Computed values

| Formula | Space group | Case | Theory | Remark | Result | measured |
|---|---|---|---|---|---|---|
| Sr$_{2}$AuIn$_{3}$ | Cm, no. 8 | Cd atom occupying an In lattice site (CdIn) (site 3 of 3), sublattice concentration 1/12 | mBEEF | - | density of states within about 0.4 eV of the Fermi level 0.440 states/eV per atom | - |
| NiVO$_{4}$(110) slab | C2/c, no. 15 | d$_{slab}$ = 13.6 Å | HSE06 | doubtful: the run may have ended in a false, metastable or unconverged electronic or spin state | net magnetic moment 0.2 μB/atom | - |
| lutetium scandate (LuScO$_{3}$) | Pnma, no. 62 | - | PBEsol | - | calculated smallest direct gap 4.673 eV | - |
| Ag$_{7}$Al$_{3}$ | P$\bar{1}$, no. 2 | Pb atom occupying an Al lattice site (PbAl) (next to 12 Ag), sublattice concentration 1/9 | HSE06 | - | density of states within about 0.4 eV of the Fermi level 0.236 states/eV per atom | - |
| full-Heusler Co$_{2}$MnGa | - | - | PBEsol | - | lattice constant a 5.633 Å | a = 5.77 Å (L21 full Heusler, 300 K, powder XRD) |
| Ba$_{2}$LaTi$_{2}$O$_{7}$ | I4/mmm, no. 139 | neutral C in an interstitial position ($\mathrm{C_{i}}$), 24-atom cell, μ$_{i}$ = μ$_{i}$(pure element) | r2SCAN | - | formation energy 3.5 eV | - |
| SnGe | P63mc | (10-10) surface, 7.5 Å film, hydrogen-capped | HSE06 | - | calculated smallest direct gap 1.322 eV | - |
| PbBrI | P-62m | - | LDA | - | hole mass (harmonic mean over directions) 0.660 m_e | - |
| InGaPSb | Cm | - | PET-MAD-S 1.6+D3(BJ) (machine-learned potential) | - | volume 27 Å³/atom | - |
| PdNi$_{5}$Se$_{8}$ | I$\bar{4}$m2, no. 119 | neutral antisite Se on the Ni sublattice (SeNi) (6-fold site), 28-atom cell, μ$_{i}$ = μ$_{i}$(pure element) | PBEsol | - | formation energy 2.1 eV | - |
| B2 ScCo | - | - | r2SCAN+rVV10 | doubtful: the moment doesn't fit the electron count, so bands are partly filled on this k-mesh | largest spin moment on one atom 1.020 μB | - |
| Ni2Al5 | - | (001) film, about 10 Å thick, with Ga for the outermost Al | LDA | - | calculated band gap 0.0 eV | - |
| C15 TiCo$_{2}$ | - | Ag atom occupying a Ti lattice site (AgTi), sublattice concentration 1/16 | MACE-MPA-0 (machine-learned potential) | - | substitution energy 1.4 eV | - |
| TiTaC | P3m1, no. 156 | - | PET-OMat-S (machine-learned potential) | doubtful: the cell is unstable against strain in DFT | bulk modulus 182 GPa | - |
| Ag5InF8 | C2/m | - | r2SCAN | - | lattice constant a 9.660 Å; lattice constant b 7.506 Å; lattice constant c 7.230 Å | - |
| BaPdZn$_{2}$(001) slab | Cmcm, no. 63 | d$_{slab}$ = 11.3 Å | r2SCAN+SOC | - | density of states within about 0.2 eV of the Fermi level 0.463 states/eV per atom | - |
| Sc$_{4}$Ir$_{3}$ | R$\bar{3}$m, no. 166 | - | r2SCAN | - | density of states within about 0.2 eV of the Fermi level 0.587 states/eV per atom | - |
| dimolybdenum carbide (Mo$_{2}$C) | Pnnm, no. 58 | (110) surface plane, d$_{slab}$ = 10.4 Å | r2SCAN+D3(BJ)-ATM | - | work function 3.9 eV | Mo2C (phase not stated): work function = 4.74 eV |
| Sr4HfO6 | R-3c | - | HISS | - | calculated widest gap near the Fermi level 6.182 eV; calculated gap between filled and empty levels 6.182 eV | - |
| Ru$_{2}$Co$_{2}$PtAl$_{5}$ | P4mm, no. 99 | neutral Co vacancy (VCo) (14-fold site), 40-atom cell, μ$_{i}$ = μ$_{i}$(pure element) | r2SCAN+rVV10 | - | formation energy 1.3 eV | - |
| HfZr$_{2}$N$_{3}$ | P$\bar{6}$m2, no. 187 | neutral N vacancy (VN) (site 3 of 3), 48-atom cell, μ$_{i}$ = μ$_{i}$(pure element) | mBEEF | doubtful: it includes the strain energy of another functional's geometry | formation energy 3.5 eV | - |
| InNiRbCl₆ | P312 | neutral indium self-interstitial (Inᵢ), vs. pure elements, 27 atoms/cell | r2SCAN | - | formation energy 1.1 eV | - |
| Ca3SiO | Pnma | - | MACE-MPA-0 (machine-learned potential) | - | volume 22 Å³/atom | volume = 20.98 Å³/atom (diffraction) |
| Pt5SSe4Te5 | P3m1 | neutral Cu interstitial, 45-atom cell, from the pure elements | optB88-vdW | doubtful: it includes the strain energy of another functional's geometry | formation energy 1.1 eV | - |